DFT results

AM05 gives Cu2Sb-type MnAlGe [P4/nmm] an electronic density of states near the Fermi level (within about 0.4 eV) of 0.527 states/eV per atom, a spin polarization near E_F of -14.89 % and a highest spin magnetic moment among all atomic sites of 2.129 μB. When it is measured, the ordered moment is 1.4 μB (powder, for Mn, neutron diffraction).
GGA-PBEsol predicts that monoclinic ZrAlNb2C3 [Cm] has an electronic density of states near the Fermi level (within about 0.4 eV) of 0.364 states/eV per atom, a VRH shear modulus G of 108.2 GPa, a modulus of elasticity (Hill average) of 273.8 GPa, a highest zone-center phonon frequency of the computed cell of 687.2 1/cm, a ΔH_mix relative to Zr2Nb2C3 (C2/m) and Al2Nb2C3 (C2/m) of 41.94 meV per atom and a Hill-averaged Poisson ratio of 0.266.